DFT results

[LDA] InCl (indium(I) chloride), freestanding sheet, on the lattice of InBr: IP = 5.38 eV
[PBEsol+D3] MgBe2P2 (P-3m1): Hill shear modulus = 63.06 GPa, VRH-averaged elastic modulus E = 157.0 GPa, elastic stiffness c11 = 217.1 GPa, elastic stiffness c12 = 57.47 GPa, elastic stiffness c13 = 43.81 GPa
[GW (G0W0 from PBE)] GaAs (gallium(III) arsenide): calculated smallest direct gap = 0.845 eV; vs experiment: band gap 1.42 eV (sphalerite, 298 K)
[GGA-PBE] Pb2GeSi5 (Cm), -3% uniaxial strain along [010], other dimensions held: D(E) averaged from about 0.2 eV below to about 0.2 eV above EF = 0.092 states/eV per atom
[GGA-PBEsol] FeGeSi (Fmmm), +3% biaxial strain in the (001) plane: atomic volume = 13.4 Å3/atom
[GGA-PBEsol] Ta2IrCo5 (Amm2), -3.6% biaxial strain in the (010) plane: atomic volume = 11.7 Å3/atom
[PET-OMAD-S (machine-learned potential)] In3GaP2As2 (Cm), +1.5% biaxial strain in the (001) plane: elastic strain energy = 3.604 meV per atom, average in-plane normal stress (+ tensile, − compressive) = 1.485 GPa
[GGA-PBE] Ru4GeSi3 (R3), +4.5% biaxial strain in the (11-20) plane: calculated energy gap = 0.00 eV
[r²SCAN] YAgSTe (Pmm2), +2% biaxial strain in the (001) plane, other dimensions held: harmonic average of the effective mass of holes over crystal directions = 0.653 m_0, elastic strain energy = 7.676 meV per atom, average in-plane normal stress (+ tensile, − compressive) = 2.346 GPa
[SCAN] CdTe (cadmium telluride), -1.2% biaxial strain in the (001) plane: elastic strain energy = 1.320 meV per atom, average in-plane normal stress (+ tensile, − compressive) = -0.504 GPa
[rVV10] SbVS4 (P-6m2): atomic volume = 20.9 Å3/atom
[PET-OMat-S (machine-learned potential)] ZnTe (zinc telluride): atomic volume = 29.5 Å3/atom; vs experiment: volume 28.22 Å³/atom (diffraction)
[PET-OMat-S (machine-learned potential)] TiSiC2 (P6_3mc): elastic stiffness c44 = 57.65 GPa
[PET-MAD-S 1.6 (machine-learned potential)] Cd3S2Se (I-4m2): atomic volume = 26.5 Å3/atom
[GGA-PBEsol] WSiC2 (R3m), +0.75% uniaxial strain along [0001]: D(E) averaged from about 0.2 eV below to about 0.2 eV above EF = 0.398 states/eV per atom, average band velocity magnitude at EF = 3.419 10⁵ m/s
[HSE03] GaAl2Sb3 (P3m1): calculated smallest direct gap = 1.100 eV
[MACE-MPA-0 (machine-learned potential)] ThCu2 (P6/mmm) (remark: without LO-TO splitting): maximum zone-center phonon frequency (no LO-TO splitting) = 177 cm⁻¹
[GGA-PBEsol] Zr3Hf3N8 (R-3m): atomic volume = 13.2 Å3/atom
[SevenNet-l3i5 (machine-learned potential)] Pb2In2O5 (Ima2): lowest optical-branch frequency at the BZ center (negative for an imaginary mode) = 47.76 cm⁻¹
[PBEsol+D3(BJ)] InP (indium(III) phosphide), +1% biaxial strain in the (001) plane (remark: without LO-TO splitting): maximum zone-center phonon frequency (no LO-TO splitting) = 308 cm⁻¹; vs experiment: unstrained InP (zinc blende, F-43m): highest zone-centre phonon 302 cm⁻¹ (confocal micro-Raman)
[r²SCAN] Pb2ZnTe3 (I4/mmm): cell parameter a = 4.539 Å, unit cell dimension c = 18.46 Å, calculated density = 7.529 g cm⁻³, mean NN distance = 2.885 Å, min. Te–1NN distance = 2.726 Å, first-shell Te bond distance (max.) = 3.210 Å
[r²SCAN] MgCu6Zn (P4/mmm), -1.6% biaxial strain in the (110) plane: εzz (z normal to the (110) plane) = 1.270 %
[HSE06@PBE] SrAl2HfO6 (Imm2): calculated smallest direct gap = 5.946 eV
[GGA-PBEsol] Hf3W3Zr2C4 (P3m1): cell parameter a = 3.143 Å, unit cell dimension c = 20.36 Å, calculated density = 12.56 g cm⁻³, mean NN distance = 2.338 Å, min. Hf–1NN distance = 2.200 Å, first-shell Hf bond distance (max.) = 2.252 Å